Compound  Symmetry  Case  Theory  Remark  Result  expt.
SbInF6  R-3, no. 148  -1.5% biaxial strain in the (0001) plane  HSE06  doubtful: it relaxed to a cell whose proportions differ from the given one's by over 8%  calculated bandgap 4.23 eV  -
Pd2As  Cmc21, no. 36  -  r2SCAN  -  a-axis lattice constant 3.403 Å; cell parameter along the b axis 16.88 Å; c-axis length 6.569 Å; mass per unit volume 10.13 g/cc; average nearest-neighbor distance 2.504 Å; shortest As–neighbor distance in the first coordination shell 2.481 Å  a = 3.245, b = 16.844, c = 6.576 Å (diffraction, on the paper's own axes); Pd2As (α): density = 10.54 g/cm³ (X-ray density)
GaAl5SbAs5  Pmm2, no. 25  +3% shear strain between [100] and [010]  r2SCAN  doubtful  me* 0.30 m0  -
4H(b)-tantalum diselenide  -  +2.4% biaxial strain in the (10-10) plane  rev-vdW-DF2  -  average DOS within approximately ±0.4 eV of the Fermi level 0.565 states/eV per atom; strain-induced change in total energy 6.785 meV/atom; mean biaxial stress (tension positive) 2.051 GPa  -